Simulation summary

crystal & space group & system & functional & result & lab value \\
\hline
WTeO6 & P21 & - & GGA-PBEsol & crystal density 6.417 g/cc; mean nearest-neighbour distance 1.866 Å; lattice parameter along the a axis 3.845 Å; lattice parameter b 7.402 Å; β (conventional cell) 90.00 deg; Te–neighbour distance averaged over the 6 closest atoms 1.927 Å & - \\
In2NAs & P3m1, #156 & - & GGA-PBE & lattice parameter along the a axis 3.929 Å; lattice constant c 6.663 Å; crystal density 5.939 g/cc; mean nearest-neighbour distance 2.322 Å; minimum atomic pair distance r_min 2.188 Å & - \\
PbSb2O6 (lead metaantimonate) & P-31m, #162 & neutral Pb self-interstitial, 27-atom cell & HSE06@PBE & calculated largest gap near EF 2.726 eV; calculated HOMO-LUMO gap 2.726 eV & undoped PbSb2O6 (P-31m): band gap = 3.54 eV (powder, UV-vis diffuse reflectance) \\
hcp elemental magnesium & - & - & LDA (VWN) & calculated energy gap 0.00 eV & band gap = 0 eV (hex, a metal, no gap) \\
WGeSi & I4mm & neutral N interstitial, 27-atom cell & GGA-PBE & mean density of states in a window of roughly ±0.4 eV centred on EF 0.204 states/eV per atom & - \\
MgZn2S3 & R3m, #160 & - & HSEsol & calculated Eg^dir 3.519 eV & - \\
Li2AuGa & F-43m, #216 & Cd dopant on a Li site (next to 4 Ga and 4 Li), 1 in 16 & GGA-PBEsol & mean density of states in a window of roughly ±0.4 eV centred on EF 0.297 states/eV per atom & - \\
2H-SnS2 & P-3m1 & sheet, 3 layers & revTPSS & EA 5.17 eV & SnS2 (P-3m1): electron affinity = 4.16 eV (single crystal, 300 K, slight surface contamination, possible band bending, XPS and IPES) \\